Calculated properties

We ran PBE0@PBE on a sheet of GeS (on the lattice of GeSe) and found that its calculated E$_g$ (direct) is 3.198 eV.
When tetragonal HfO$_6$PbSrZr (I$\bar{4}$) is calculated with DFT (PBEsol), the volume is 13.7 A^3/atom.
Measurements on unstrained IRb (Fm-3m) find a volume of 49.47 Å³/atom (diffraction). When CsCl-type IRb (Pm$\bar{3}$m) ((001)-plane biaxial strain: -1%) is calculated with DFT (PBE), the volume is 44.6 A^3/atom.
We ran SevenNet-l3i5+D3(BJ) (machine-learned potential) on trigonal Ga$_4$Se$_3$Te (P3m1) (under uniaxial strain of +1.2% in the [11$\bar{2}$0] direction) and found that its E(ε) − E(0) is 0.570 meV atom⁻¹ and its uniaxial stress (tension positive) is 0.575 GPa.
We ran DFT (PBEsol) on orthorhombic CoNiSi$_2$ (Pmc2$_1$) and found that its volume is 11.6 A^3/atom.
We ran PBEsol+D3(BJ) on tetragonal CdHgS$_2$ (P$\bar{4}$m2) (remark: doubtful: the gap is so narrow that the bands may be inverted) and found that its average electron effective mass is 0.04 m0.
We ran DFT (PBE) on rhombohedral Al$_2$Co$_2$Cu (R$\bar{3}$m) ((0001)-plane biaxial strain: -1.2%) (remark: doubtful) and found that its mean in-plane normal stress in the tension-positive convention is -3.528 GPa.
We ran MACE-MPA-0+D3(BJ) (machine-learned potential) on BaSrTi2O6 (Fm-3m) (+3% biaxial strain in the (001) plane, other dimensions held) and found that its E(ε) − E(0) is 27.27 meV atom⁻¹ and its mean in-plane normal stress in the tension-positive convention is 10.76 GPa.
We ran PET-MAD-S 1.6+D3(BJ) (machine-learned potential) on a 2D form of I$_2$SSb$_2$Se (in-plane ε$_{xx}$ = ε$_{yy}$ = -3%) and found that its E(ε) − E(0) is 5.540 meV atom⁻¹ and its mean in-plane 2D stress (positive = tensile) is -1.038 N/m.
In experiments on PbS (Fm-3m) at ambient pressure, the electron mass is 0.1 m_e. When galena (PbS) (Fm$\bar{3}$m) (under 2 GPa pressure) is calculated with DFT (r2SCAN), the average electron effective mass is 0.17 m0.
When hexagonal In$_2$SSe (P$\bar{6}$m2) is calculated with PBE+D3(BJ), the cell parameter a is 3.959 Å, the c is 16.30 Å, the calculated density is 5.113 g/cm³ and the average nearest-neighbor distance is 2.598 Å.
When CoNiGeSi (P4mm) (-1.5% biaxial strain in the (100) plane) is calculated with RPBE, the calculated VBM–CBM gap is 0.00 eV.
When monoclinic Al$_8$S$_2$Se$_3$Te$_3$ (Pm) is calculated with DFT-LDA, the calculated VBM–CBM gap is 0.78 eV.
We ran MACE-MPA-0 (machine-learned potential) on RuCu2Al (P4/mmm) and found that its second-order elastic constant C$_{11}$ is 133.9 GPa, its second-order elastic constant C$_{12}$ is 158.5 GPa, its second-order elastic constant C$_{13}$ is 159.8 GPa, its second-order elastic constant C$_{33}$ is 254.9 GPa and its second-order elastic constant C$_{44}$ is 85.04 GPa.
Experimentally, In0.5Ga0.5N (alloy, wurtzite, P63mc) has a band gap of 1.75 eV (film, 295 K, optical absorption). When GaInN2 (R-3m) (-2.4% biaxial strain in the (0001) plane) is calculated with HSE06@PBE, the calculated E$_g$ (direct) is 1.944 eV.
When zinc-blende CdS (F$\bar{4}$3m) ((001)-plane biaxial strain: +1%) is calculated with DFT (PBE), the E(ε) − E(0) is 0.754 meV atom⁻¹ and the mean in-plane normal stress in the tension-positive convention is 0.462 GPa.
We ran DFT (r2SCAN) on orthorhombic Ge$_3$Si$_5$ (Cmm2) and found that its cell parameter a is 7.802 Å, its lattice constant b is 7.807 Å, its c is 5.517 Å, its calculated density is 3.541 g/cm³, its average nearest-neighbor distance is 2.377 Å and its shortest Si–neighbor distance in the first coordination shell is 2.365 Å.
When CsRbCl2 (P4/mmm) (+2% biaxial strain in the (001) plane, other dimensions held) is calculated with DFT (r2SCAN), the calculated E$_g$ (direct) is 5.333 eV.
We ran MACE-MPA-0 (machine-learned potential) on In$_{2}$GaAlO$_{6}$ (R3, #146) (+0.75% uniaxial strain parallel to [0001]) and found that its E(ε) − E(0) is 0.478 meV atom⁻¹ and its uniaxial stress (tension positive) is 1.835 GPa.
Experimentally, HGaO2 (Pnma) has a volume of 8.21 Å³/atom (303 K, diffraction). When β-HGaO2 (Pmn21) is calculated with DFT (r2SCAN), the volume is 7.9 A^3/atom.
In the lab, Co2GaMn (Fm-3m) shows a Debye temperature of 360 K (L21 full Heusler, single crystal, calorimetric, specific heat). We ran MACE-MPA-0 (machine-learned potential) on L21 Co$_2$GaMn and found that its polycrystalline longitudinal sound velocity is 5.890 km s⁻¹, its S-wave velocity of the polycrystalline material is 3.313 km s⁻¹ and its Debye characteristic temperature from elastic data is 481.6 K.
We ran DFT-LDA on orthorhombic CsGaOSe (Pmm2) (under 0.5 GPa pressure) and found that its calculated VBM–CBM gap is 0.00 eV.
We ran PBEsol+U on RbKMnF4 (I4mm) and found that its volume is 17.0 A^3/atom.
We ran DFT (r2SCAN) on orthorhombic Ge$_2$Si$_2$TaTi (F222) (sheared by +3% between the [010] and [001] axes) and found that its N(E) within ~0.2 eV of E$_F$ is 0.271 states/eV per atom, its E(ε) − E(0) is 3.978 meV atom⁻¹ and its shear stress is 2.808 GPa.